DFT results

thallous oxide [R-3m] by DFT (r2SCAN) => calculated smallest direct gap 0.924 eV
LaF3 [Pmmn] by mTASK => calculated smallest direct gap 7.930 eV [expt.: LaF3 (P-3c1): band gap 10.0 eV (approximate)]
KTaO3 [Pm-3m], +0.75% shear strain between [110] and [001] by vdW-DF2 => calculated smallest direct gap 2.731 eV [expt.: unstrained KTaO3 (Pm-3m): smallest direct gap 4.35 eV (single crystal, spectroscopic ellipsometry)]
C4H5N3O5 [P-1] by HSE06+D3(BJ) => calculated smallest direct gap 3.728 eV